rVV10 gives PbO [P4/nmm] a volume of 20.8 Å³/atom. In experiments on PbO (P4/nmm), the volume is 19.68 Å³/atom (77 K, diffraction).
GGA-PBE gives MgZn2O3 [C2] a volume of 12.4 Å³/atom.
GFN1-xTB (tight binding) predicts that Al2InP2As [Cm] has a volume of 22.9 Å³/atom.
rigid-ion Morse (force field) predicts that TiSnSi2O8 [P3m1] has a volume of 21.2 Å³/atom.
PET-OMat-S (machine-learned potential) predicts that rhombohedral Sb [R-3m] has a volume of 32.0 Å³/atom. Experiment gives Sb (R-3m) a volume of 30.20 Å³/atom (diffraction).
r²SCAN gives wurtzite InAs a volume of 28.5 Å³/atom. Experimentally, InAs (F-43m) has a volume of 27.79 Å³/atom (diffraction).
GGA-PBE predicts that ordered In1.5Ga0.5O3 [R3] has a volume of 12.4 Å³/atom.
SevenNet-l3i5 (machine-learned potential) predicts that ordered Al0.4In0.2Ga0.4Sb [C2] has a volume of 31.2 Å³/atom.
GGA-PBEsol predicts that TaSi2 [I4/mmm] has a volume of 14.4 Å³/atom. Experimentally, TaSi2 (P6422) has a volume of 14.47 Å³/atom (diffraction).
PET-MAD-S 1.6 (machine-learned potential) predicts that ordered ScAl0.5Ga1.5As3 [P31m] has a volume of 24.9 Å³/atom.
MACE-MPA-0 (machine-learned potential) predicts that CuAl4 [C2/m] has a volume of 15.4 Å³/atom.
SevenNet-0 (machine-learned potential) gives PdNiAgIn2 [P3m1] a volume of 18.5 Å³/atom.
PET-OMat-S (machine-learned potential) predicts that TiIrSi2 [Pmc2_1] has a volume of 14.4 Å³/atom.
SevenNet-l3i5 (machine-learned potential) gives hcp Ni [P63/mmc] a volume of 10.8 Å³/atom. Experimentally, Ni (Fm-3m) has a volume of 10.94 Å³/atom (293 K, diffraction).
GFN1-xTB (tight binding) predicts that InGa2Al3As4P2 [P1] has a volume of 22.7 Å³/atom.
r²SCAN gives RuIn3 [P4_2/mnm] a volume of 22.6 Å³/atom.
PET-OMat-S (machine-learned potential) predicts that CsLuS2 [R-3m] has a volume of 28.1 Å³/atom.
PET-OMat-S (machine-learned potential) predicts that Na4Li2ZnGa2 [Cm] has a volume of 23.9 Å³/atom.
MEAM (force field) predicts that L12-ordered Fe3Pt has a volume of 12.6 Å³/atom. Experimentally, it has a volume of 14.49 Å³/atom (diffraction).
GGA-PBEsol predicts that MnFe2Co2 [Imm2] (remark: doubtful) has a volume of 10.2 Å³/atom.
GGA-PBEsol predicts that In3PAsSb [Imm2] has a volume of 29.3 Å³/atom.
MACE-MPA-0 (machine-learned potential) predicts that LuNbO4 [P2_1] has a volume of 12.0 Å³/atom.
PET-MAD-S 1.6 (machine-learned potential) gives ordered BeTe0.25Se0.75 [P-43m] a volume of 18.5 Å³/atom.
rev-vdW-DF2 predicts that ScHfCu2 [P4/mmm] has a volume of 16.9 Å³/atom.
vdW-DF-cx predicts that WMoVS6 [Cm] has a volume of 17.1 Å³/atom.
PET-OMat-S+D3(BJ) (machine-learned potential) predicts that ordered Ga0.5Al0.125In0.375N [R-3m] has a volume of 10.6 Å³/atom.
PET-OMat-S (machine-learned potential) gives Rb4MoSe4 [P-43m] a volume of 38.3 Å³/atom.
PET-OMat-S (machine-learned potential) gives ordered In0.2Al0.6Ga0.2Sb [Pm] a volume of 31.4 Å³/atom.
GGA-PBEsol predicts that tetragonal CaTiO3 [I4/mcm] has a volume of 11.1 Å³/atom. Experimentally, it has a volume of 11.76 Å³/atom (298 K, diffraction).
GGA-PBEsol gives α-Fe a volume of 10.8 Å³/atom. In the lab, Fe (Im-3m) shows a volume of 11.70 Å³/atom (8 K, diffraction).
PET-MAD-S 1.6 (machine-learned potential) gives ordered Si0.5Ge0.25Sn0.25 [R3m] a volume of 24.4 Å³/atom.
GGA-PBE predicts that KI [Fm-3m] has a volume of 46.4 Å³/atom. In experiments on KI (Fm-3m), the volume is 43.78 Å³/atom (diffraction).